According to GGA-PBE, TaMo (Cmmm) has a V/N of 16.9 Å³ per atom. At the PBE+U level, RbSbCrO4 (R-3) shows a largest local spin magnetic moment μ_spin of 2.940 μB. According to r²SCAN, dyscrasite (Ag3Sb) (Pmm2) (-0.8% uniaxial strain along [100]) has a V/N of 19.6 Å³ per atom. Experiment gives unstrained Ag3Sb (Pmm2) a volume of 18.93 Å³/atom (diffraction). At the r2SCAN+D3(BJ) level, Al4N3As (P3m1) shows a computed electronic band gap of 0.00 eV. At the GGA-PBEsol level, Hf3SiO8 (Immm) (-2.25% biaxial strain in the (100) plane) shows a hole effective mass mh* harmonically averaged over directions of 1.655 m_0, an energy difference ΔE with respect to the unstrained lattice of 15.64 meV/atom and a mean in-plane stress (negative in compression) of -9.914 GPa. At the DFT-LDA level, CaHgSnSe3 (P-6) (on the lattice of CaHgGeSe3) (remark: doubtful: the gap is so narrow that the bands may be inverted) shows an electron effective mass m* of 2.11 m_0. At the GFN1-xTB (tight binding) level, anatase titanium dioxide (I41/amd) (remark: doubtful) shows an electron effective mass m* of 1.04 m_0. Experimentally, it has an electron mass of 1 m_e (anatase, approximate). According to GGA-PBEsol, LuYOsCu (F-43m) has a bulk elastic modulus of 119 GPa. At the rev-vdW-DF2 level, WMoSTe3 (P3m1) shows a formation energy from the elements of -0.30 eV atom⁻¹. At the PET-MAD-S 1.6+D3(BJ) (machine-learned potential) level, Sb2Se2Te (R3m) (+3% biaxial strain in the (0001) plane, other dimensions held) shows an energy difference ΔE with respect to the unstrained lattice of 14.76 meV/atom and a mean in-plane stress (negative in compression) of 2.601 GPa. According to DFT-LDA, PbSnSTe (Amm2) has a V/N of 27.7 Å³ per atom. At the GGA-PBEsol level, HfNb3N4 (Pmm2) (+0.75% biaxial strain in the (010) plane) shows a lattice parameter along the a axis of 3.013 Å, a unit-cell edge length b of 5.460 Å, a c-axis lattice parameter of 5.227 Å, a mass per unit volume of 9.910 g/cc, a mean distance to the closest neighbouring atom of 2.200 Å and a shortest N–X distance (X in the first shell) of 2.186 Å. According to r²SCAN, In3Al3N5P (P3m1) has a V/N of 14.4 Å³ per atom. According to MEAM (force field), MnFeNi6 (P4/mmm) (remark: without LO-TO splitting) has a highest phonon wavenumber at q = 0 (without LO–TO splitting) of 313 1/cm. At the GGA-PBEsol level, GeSi4C4Sn (Imm2) (-1.5% biaxial strain in the (001) plane) shows a V/N of 12.8 Å³ per atom. According to GGA-PBEsol, CdHgSTe (P4/mmm) has a mass per unit volume of 8.260 g/cc, a mean distance to the closest neighbouring atom of 2.857 Å, a lattice parameter along the a axis of 4.040 Å, a c-axis lattice parameter of 5.822 Å and an average distance from the Cd site to its 6 nearest neighbors of 2.875 Å. According to PBE+D3(BJ), TiSSe (Imm2) has a formation energy from the elements of -1.12 eV atom⁻¹. According to r²SCAN, Si7C6Ge (Cm) has a DOS near EF (about ±0.4 eV) of 0.110 states/eV per atom. According to GGA-PBE, hematite (ferric oxide) (remark: doubtful: the run may have ended in a false, metastable or unconverged electronic or spin state) has a largest local spin magnetic moment μ_spin of 3.573 μB. In the lab, it shows an ordered moment of 5 μB (α, corundum, for Fe). According to GGA-PBE, normal spinel magnesium indium oxide has a computed minimum direct band gap of 1.850 eV. At the rVV10 level, RuNi2Si6 (P-3m1) shows a V/N of 14.3 Å³ per atom. At the WC level, KLaHfPbO6 (F-43m) (remark: doubtful) shows a hole effective mass mh* harmonically averaged over directions of 1.414 m_0. According to AM05, a sheet of WMo2Re2S10 has a computed electronic band gap of 0.36 eV. According to GGA-PBEsol, RuIrCu4Al6 (P2/m) has a DOS near EF (about ±0.4 eV) of 0.365 states/eV per atom.